formula & space group & system & functional & remark & result & measured \\
\hline
ordered CuGaS1.5Se0.5 & C2, monoclinic & - & PET-OMat-S (machine-learned potential) & - & B_0 71 GPa & - \\
Sn2AuIrZr2 & R3m, rhombohedral & - & HSEsol & - & calculated largest energy gap near the Fermi level 1.560 eV; calculated HOMO-LUMO gap 1.560 eV & - \\
SnHfSe4 & P2/m, monoclinic & - & PBE+D3(BJ) & - & D(E) averaged from about 0.2 eV below to about 0.2 eV above E_F 0.226 states/eV per atom & - \\
ordered Hf0.5Ti0.5Si & P21/m, monoclinic & - & PW91 & - & D(E) averaged from about 0.2 eV below to about 0.2 eV above E_F 0.271 states/eV per atom & - \\
ReO3 (rhenium(VI) oxide) & P6322, hexagonal & point defect Nb_Re, doped with 8.33% niobium and biaxially strained by +1.5% in the (0001) plane & PBEsol & - & D(E) averaged from about 0.4 eV below to about 0.4 eV above E_F 0.252 states/eV per atom & - \\
TiRu2Al & P4/mmm & (110) surface, 8.5 Å film & PBE & - & D(E) averaged from about 0.2 eV below to about 0.2 eV above E_F 0.675 states/eV per atom & - \\
In2PBr & Pmn21, orthorhombic & free-standing 2D crystal, 1-layer-thick film & PBE+D3(BJ) & - & EA 5.25 eV & - \\
VNbCN & P3m1 & neutral H interstitial, under -1.5% of biaxial strain in the (0001) plane, 36-atom cell, from the pure elements & rVV10 & doubtful: it includes the strain energy of another functional's geometry & defect formation energy 1.48 eV & - \\
ScMnAu4 & C2/m & (010) surface, 5.4 Å film & PBE & - & surface formation energy 1.36 J/m² & - \\
RuLaSrBaO6 & R3, rhombohedral & - & optB88-vdW & doubtful: the gap is so narrow that the bands may be inverted & reciprocal of the direction-averaged inverse hole effective mass 3.165 m_e & - \\
alpha-PbO & P4/nmm & sheet, 2 layers & rev-vdW-DF2 & - & E_vac − E_VBM 4.52 eV & - \\
(10-10)-oriented wurtzite gallium(III) phosphide surface & - & 6.6 Å thick film & r2SCAN+D3(BJ) & - & E_vac − E_VBM 5.55 eV & GaP (F-43m): ionisation energy = 5.86 eV \\
Zn4CdMgO6 & R3, rhombohedral & - & SevenNet-0 (machine-learned potential) & - & mean atomic volume 13.1 Å³ per atom & - \\
polar orthorhombic zirconium oxide & - & point defect N_O (3-fold site), doped with 12.5% nitrogen & MS2 & - & M_tot per cell 1 μ_B; maximum spin magnetic moment on a single atom 0.539 μ_B & - \\
AlAuLi2As2 & R3m, rhombohedral & - & r²SCAN & - & D(E) averaged from about 0.4 eV below to about 0.4 eV above E_F 0.092 states/eV per atom & - \\
WSnO5 & Pm, monoclinic & - & r2SCANh & - & calculated energy gap 2.75 eV & - \\
Zn2HgS3 & P63mc, hexagonal & point defect v_Zn^0 (site 2 of 2), supercell of 36 atoms & PBE & doubtful: the moment doesn't fit the electron count, so bands are partly filled on this k-mesh & M_tot per cell 0.749 μ_B; maximum spin magnetic moment on a single atom 0.078 μ_B & - \\
(110)-oriented Heusler FeRu2Si surface & - & 8.3 Å thick film & PBEsol & - & magnetic moment 0.83 Bohr magnetons per atom & - \\
(11-20)-oriented ordered In0.5Al0.5P0.5Sb0.5 surface & R3m, rhombohedral & 10.5 Å thick film & RPBE & - & EA 4.08 eV & - \\
AgCuAl2 & Cm & (010) surface, 5.9 Å film & PBE+D3(BJ) & - & electron work function 4.06 eV & - \\
TiVSi4 & F222 & (110) surface, 4.0 Å film & PBEsol & - & average distance from each atom to its closest neighbor 2.483 angstrom; geometric slab thickness excluding atomic radii 2.330 angstrom; shortest interatomic distance 2.429 angstrom & - \\
Ga3Se2S & Cm, monoclinic & free-standing 2D crystal, 1-layer-thick film & vdW-DF-C09 & doubtful & E_vac − E_VBM 5.97 eV & - \\
ThOS (thorium oxide sulfide) & P4/nmm, tetragonal & - & HSE03 & - & calculated energy gap 1.85 eV & band gap = 2.22 eV (single crystal, single-crystal optical absorption) \\
ordered InSbSe1.5Te1.5 & Cm, monoclinic & - & PBE+D3(BJ) & - & ΔE_f -0.27 eV atom⁻¹ & - \\
rammelsbergite (nickel diarsenide) & - & - & PET-OMat-S (machine-learned potential) & - & ΔE_f -0.26 eV atom⁻¹ & - \\
Li3Cl2I & I4/mmm & (110) surface, 13.7 Å film & LAK & - & calculated minimum direct band gap 5.601 eV & - \\
(100)-oriented ScBaO2I surface & Cmcm, orthorhombic & 6.0 Å thick film & r2SCAN+D3(BJ)-ATM & - & calculated energy gap 2.68 eV & - \\
Mo6VTiN8 & P-3m1, trigonal & - & PBEsol & doubtful: the cell and its end members may not have kept one structure & enthalpy of mixing ΔH_mix from the P63/mmc end members TiMo3N4 and VMo3N4 -0.445 meV per atom & - \\
β-gallium(II) selenide & - & free-standing 2D crystal, 1-layer-thick film & r2SCAN+D3(BJ) & - & EA 3.60 eV & GaSe (phase not stated): electron affinity = 3.35 eV \\
ordered HgTe0.5S0.5 & P-4m2, tetragonal & - & LDA & - & B_0 54 GPa & - \\
Cd3HgZnTe5 & Cm & - & r²SCAN & - & electron band mass 0.08 m_e & - \\
InSc5N6 & Cmmm, orthorhombic & point defect C_N (site 1 of 4), 1 out of 12 & PBE & - & unit-cell parameter a 4.567 angstrom; lattice constant b 13.78 angstrom; c 4.539 angstrom; average distance from the impurity site to the 6 nearest atoms 2.290 angstrom; volumetric strain based on volume per atom 0.881 % & - \\